WReO6 [Cmmm] by PET-OMAD-S (machine-learned potential) (remark: without LO-TO splitting) => top optical phonon 986 cm-1
CsCl-type CoSi, at 1.5 GPa by PBE (remark: without LO-TO splitting) => top optical phonon 269 cm-1; vs experiment: CoSi (B20 cubic, P213) at ambient pressure: highest zone-centre phonon 423.4 cm⁻¹ (single crystal, 40 K, inelastic neutron scattering)